DFT results

monoclinic LaZnGa (space group C2/m) by HISS+SOC (remark: doubtful: it includes the strain energy of another functional's geometry) -> relative energy E_rel (reference: Imm2 structure) -7.52 meV/atom
cubic Co2AgS4 (space group Fd-3m) by SCAN -> average DOS within approximately ±0.4 eV of the Fermi level 0.436 states/eV per atom
chalcopyrite CuBSe2, ε_biax = -3% in the (001) plane by vdW-DF-cx -> energy difference ΔE with respect to the unstrained lattice 14.84 meV/atom, avg. in-plane stress (+ = tension) -4.713 GPa
orthorhombic ZrTe3Se (space group Ama2) by hybrid DFT (HSE06) (remark: without LO-TO splitting) -> maximum zone-center phonon frequency (no LO-TO splitting) 239 cm-1
cubic Laves phase UOs2 by PET-OMat-S (machine-learned potential) -> E_f -0.10 eV per atom
orthorhombic Ca2CdAsBi (space group Cmc21), fixed Ca2CdSbBi cell by hybrid DFT (HSE06) -> calculated lowest direct band-gap energy E_dir 0.701 eV
tetragonal Ru2PtNiAl4 (space group P4mm) by DFT-PBEsol -> average DOS within approximately ±0.2 eV of the Fermi level 0.436 states/eV per atom, VRH shear modulus G 98.35 GPa, modulus of elasticity (Hill average) 253.7 GPa, C11 291.2 GPa, C12 165.8 GPa, C13 136.3 GPa
monoclinic Co2Se3 (space group P21/m), +1% [001] uniaxial strain, lateral dimensions fixed by DFT (r2SCAN) -> ⟨d_NN⟩ 2.351 Å, minimum first-shell distance around Co 2.328 Å, longest Co bond length in the first coordination shell 2.812 Å
triclinic C6H6N2O2S (space group P-1) by r2SCAN+rVV10 -> conduction-band effective mass 2.37 m₀
BaPd2AsSb (space group I4/mmm) by DFT-PBEsol -> average DOS within approximately ±0.2 eV of the Fermi level 0.462 states/eV per atom
C4H9N7 (space group P21/m) by r2SCAN+rVV10 -> conduction-band effective mass 2.00 m₀
cubic FeCo2Ga (space group Fm-3m) by hybrid DFT (HSE06) -> average DOS within approximately ±0.2 eV of the Fermi level 0.720 states/eV per atom, degree of spin polarisation around E_F -65.17 %, largest atomic spin magnetic moment 3.217 μ_B, ν_H 0.230, aggregate compressional wave velocity V_P 4.688 km s⁻¹, v_t (polycrystal) 2.778 km s⁻¹
tetragonal CaScTl6 (space group P4/mmm) by PET-OMat-S (machine-learned potential) -> softest optical mode frequency at q = 0 (negative if unstable) 35.72 cm-1
tetragonal Ti2TaFe (space group P4/mmm) by MACE-MPA-0 (machine-learned potential) -> incompressibility 156 GPa
rhombohedral Nb2PtAl3 (space group R-3m) by TASK -> average DOS within approximately ±0.2 eV of the Fermi level 0.399 states/eV per atom
rutile SnO2 (space group P42/mnm), -0.8% uniaxial strain along [110] by hybrid DFT (HSE06) -> a-axis length 4.734 Å, lattice constant c 3.199 Å, theoretical density 6.982 g/cm^3, ⟨d_NN⟩ 2.049 Å, minimum first-shell distance around O 2.043 Å, longest O bond length in the first coordination shell 2.063 Å; vs measured: unstrained SnO2 (P42/mnm): a = 4.737, c = 3.201 Å (diffraction); unstrained SnO2 (cassiterite, P42/mnm): density 7 g/cm³ (synthetic)
cubic NbRuFeIn (space group F-43m), ε_biax = -1.5% in the (001) plane by hybrid DFT (HSE06) -> calculated lowest direct band-gap energy E_dir 1.274 eV, energy difference ΔE with respect to the unstrained lattice 8.253 meV/atom, avg. in-plane stress (+ = tension) -5.935 GPa
ZnSnF6 (space group R-3) by DFT (r2SCAN) -> average volume per atom 13.1 Å3/atom; vs measured: volume 13.55 Å³/atom (diffraction)
rhombohedral In2Al5P3As4 (space group R3m) by DFT (r2SCAN) -> harmonic mean of the directional hole effective masses 0.285 m₀
tetragonal Ca2NiO3F (space group P4/nmm) by hybrid DFT (HSE06) -> incompressibility 131 GPa
TaMo3 (space group Immm), -2% uniaxial strain along [001] by PET-OMAD-S (machine-learned potential) -> average volume per atom 15.7 Å3/atom
monoclinic Ag2HgSnSTe3 (space group Cm), ε_biax = -0.8% in the (010) plane by OFR2 -> energy difference ΔE with respect to the unstrained lattice 0.878 meV/atom, avg. in-plane stress (+ = tension) -0.502 GPa
monoclinic BaHfSb2O8 (space group C2/m), ε_biax = -0.75% in the (001) plane by DFT (LDA) -> conduction-band effective mass 0.45 m₀
tetragonal Ti8AgPdZn2 (space group I4/mmm) by DFT (r2SCAN) -> a-axis length 4.232 Å, lattice constant c 21.82 Å, theoretical density 6.185 g/cm^3, ⟨d_NN⟩ 2.774 Å
triclinic C16H24Cl2N2O4 (space group P-1), ε_biax = +1% in the (001) plane by r2SCAN+D3(BJ)-ATM -> calculated lowest direct band-gap energy E_dir 1.838 eV
β-TaNO (space group P21/c), +1.5% shear strain between [001] and [010] by hybrid DFT (HSE06) -> ⟨d_NN⟩ 2.022 Å, minimum first-shell distance around Ta 2.005 Å, longest Ta bond length in the first coordination shell 2.179 Å
rhombohedral Zn3InAlSe6 (space group R3), ε_biax = +3% in the (0001) plane by DFT (LDA) -> harmonic mean of the directional hole effective masses 0.394 m₀
rhombohedral BaPb2P2O8 (space group R3m) by DFT (LDA) -> average volume per atom 13.3 Å3/atom
monoclinic Au5Si (space group C2/m) by SevenNet-l3i5 (machine-learned potential) (remark: without LO-TO splitting) -> maximum zone-center phonon frequency (no LO-TO splitting) 289 cm-1
Hf3Ru4Zn (space group R-3m), +1% biaxial strain in the (0001) plane by hybrid DFT (HSE06) -> average volume per atom 16.1 Å3/atom
C5H4N2O2 (space group P21/m), -3% uniaxial strain along [010] by HSE06+D3 -> calculated lowest direct band-gap energy E_dir 4.388 eV, energy difference ΔE with respect to the unstrained lattice 0.859 meV/atom, uniaxial stress (tension positive) -0.754 GPa
trigonal Ni3Pd2Cu (space group P-3m1), external pressure of 3 GPa by MACE-MPA-0 (machine-learned potential) -> average volume per atom 12.6 Å3/atom